Computed values

| compound | space group | system | functional | remark | result | experimental value |
|---|---|---|---|---|---|---|
| Ge2N2O | Cmc21, orthorhombic | (010) face, 11.7-Å-thick slab | WC | - | ionization energy 6.60 eV | - |
| Ca3MgTe8 | R-3, rhombohedral | - | PBE0@PBE | - | calculated band gap 3.12 eV | - |
| orthorhombic TiNiSi | Pnma | (010) surface, 5.4 Å film | MACE-MPA-0 (machine-learned potential) | - | surface energy 2.38 J/m² | - |
| Sc2BiAlO6 | R-3, rhombohedral | - | DFT-PBE | - | electron effective mass 1.67 electron masses | - |
| ScP | P63/mmc, hexagonal | (11-20) face, 5.5-Å-thick slab | DFT (r2SCAN) | doubtful: it includes the strain energy of another functional's geometry | surface energy 1.65 J/m² | - |
| LaCo2Ge2 | I4/mmm, tetragonal | (101) face, 11.4-Å-thick slab | DFT-PBE | - | mean distance to the nearest neighbour 2.428 Å; distance between the film's outermost nuclei 10.51 Å | - |
| TiNbGe4 | F222, orthorhombic | (110) face, 4.3-Å-thick slab | DFT (LDA) | - | density of states within about 0.2 eV of the Fermi level 0.555 states/eV per atom | - |
| Mg2ZnSi3N6 | Cm, monoclinic | (010) face, 13.8-Å-thick slab | DFT-PBE | - | ionization energy 4.53 eV | - |
| ordered Mg0.25Cd0.25Zn0.5O | Amm2, orthorhombic | (010) face, 8.0-Å-thick slab | PBE+D4 | - | work function 4.99 eV | - |
| LiNbO3-type MnSnO3 | - | - | DFT-PBEsol | - | largest spin moment on one atom 3.896 μB | - |
| TaWGe2Si2 | C2/m, monoclinic | (100) face, 8.2-Å-thick slab | DFT-PBE | - | work function 4.32 eV | - |
| HfZrNiP | P21/m | - | DFT-PBE | - | shortest distance between two atoms 2.306 Å | - |
| PdSeS | P21/c, monoclinic | neutral V_Pd defect (site 1 of 2), 24-atom supercell, elemental reference states | DFT-PBEsol | - | formation energy 1.63 eV | - |
| MoWSe3Te | P3m1 | As substituting for Se (site 4 of 6), 1 in 18 | optB88-vdW | doubtful: it includes the strain energy of another functional's geometry | substitution energy 1.39 eV | - |
| HfTi3N4 | P4/mmm | (110) surface, 4.3 Å film | DFT-PBE | - | density of states within about 0.2 eV of the Fermi level 0.566 states/eV per atom | - |
| orthorhombic SrRuO3 | - | - | DFT-PBEsol | - | lattice constant a 5.499 Å; lattice constant b 7.790 Å; lattice constant c 5.526 Å; density 6.642 g/cm³; mean distance to the nearest neighbour 2.072 Å; shortest distance between two atoms 1.979 Å | a = 5.567, b = 5.53, c = 7.845 Å (orthorhombic perovskite (GdFeO3 type), 300 K, Pbnm setting, x-ray and neutron diffraction, on the paper's own axes), density = 6.484 g/cm³ (orthorhombic) |
| Sr6Ca3La5 | Pm | - | PET-OMAD-S (machine-learned potential) | - | formation energy 0.14 eV per atom | - |
| ordered Mg0.5Zn0.5S0.5Se0.5 | P3m1, trigonal | - | DFT-PBEsol | - | volume 22.5 Å³ per atom | - |
| BN | P-6m2 | - | DFT (LDA) | - | volume 8.6 Å³ per atom | BN (F-43m): volume = 5.91 Å³/atom (diffraction) |
| V2Mn | P-3m1, trigonal | (0001) face, 10.4-Å-thick slab | DFT (LDA) | doubtful | density of states within about 0.2 eV of the Fermi level 1.037 states/eV per atom | - |
| Ba2HF3 | R3m | - | vdW-DF2 | - | calculated widest gap near the Fermi level 4.281 eV; calculated gap between filled and empty levels 4.281 eV | - |
| SnGe7C4 | P3m1 | - | WC | doubtful | density of states within about 0.4 eV of the Fermi level 0.163 states/eV per atom | - |
| ordered Ta0.5Nb0.5N | Cmc21, orthorhombic | Hf_Ta defect, on 1 of 8 sublattice sites | DFT-PBE | - | calculated gap between filled and empty levels 0.000 eV | - |
| ScAl2GaO6 | R3 | - | DFT-PBE | doubtful | hole mass (harmonic mean over directions) 1.064 m_e | - |